Calculated properties

Formula & Symmetry & System & Method & Remark & Magnetic moment [μB per atom] & measured \\
\hline
SbInNi$_{2}$O$_{6}$ & #146 & - & DFT (PBEsol) & not the ground state & 0.40 & - \\
HfTiV2O8 & C222 & -1.5% biaxial strain in the (010) plane & rSCAN & - & 0.17 & - \\
monoclinic Sn3CoKO8 & #8 & - & PBE+U & - & 0.00 & - \\
TaNb2MoCo8 & P-4m2 & - & TPSS & - & 0.33 & - \\
SrCo$_{2}$P$_{2}$ & #139 & uniaxial strain ε = -0.8% along [001] & DFT (LDA) & - & 0.06 & - \\
VSSe & #156 & +1.6% (0001) biaxial strain & PBE+D3(BJ) & - & 0.19 & - \\
FeTaSe$_{4}$ & #187 & ferromagnetic (10$\bar{1}$0) planes stacked antiferromagnetically & rVV10 & - & 0.00 & - \\
BaSrCoNiO5 & Pmmm & at 8 GPa & PBE+U & doubtful: the run may have ended in a false, metastable or unconverged electronic or spin state & 0.55 & - \\
AlCoNi & #156 & lattice parameters set to FeCoNi values & DFT (PBE) & - & 0.42 & - \\
NiAu & P4/mmm & spins alternating (110) planes & r2SCAN+rVV10 & - & 0.00 & - \\
KNiGeO4 & Cc & - & PBE+U & - & 0.00 & - \\
NbFe$_{6}$Pb$_{6}$ & #191 & - & vdW-DF-cx & - & 1.16 & - \\
CuFe$_{2}$Co$_{2}$Ni$_{7}$ & #115 & - & DFT (PBE) & - & 1.03 & - \\
CrMoO$_{6}$ & #123 & - & DFT (PBE) & - & 0.03 & - \\
CaCu5-type YCo$_{5}$ & - & -1% (0001) biaxial strain & DFT (PBEsol) & - & 1.12 & unstrained YCo5 (P6/mmm): saturation moment per atom = 1.383 μB (low-temperature magnetization) \\
Ta$_{3}$Co$_{5}$B$_{2}$ & #127 & - & DFT (PBE) & - & 0.01 & - \\
TiMoPt$_{4}$ & #216 & - & LAK & - & 0.38 & - \\
Lu$_{3}$ScV$_{4}$O$_{16}$ & #21 & - & DFT (r2SCAN) & - & 0.00 & - \\
IrRuCl6 & - & sheet, +2% uniaxial strain along a shortest lattice vector, other dimensions held & DFT (PBEsol) & - & 0.12 & - \\
RhCu & Pm-3m & - & DFT (PBE) & - & 0.50 & - \\
BiMn$_{3}$O$_{6}$ & #186 & - & DFT (r2SCAN) & - & 1.20 & - \\
RuCoSi$_{2}$ & #4 & -3% (001) biaxial strain & DFT (PBEsol) & - & 0.00 & - \\
BaCr$_{2}$Mo$_{2}$O$_{11}$ & #166 & - & DFT (r2SCAN) & - & 0.00 & - \\
Mn$_{3}$FeNi$_{12}$ & #123 & +4.5% (001) biaxial strain & DFT (PBEsol) & - & 1.16 & - \\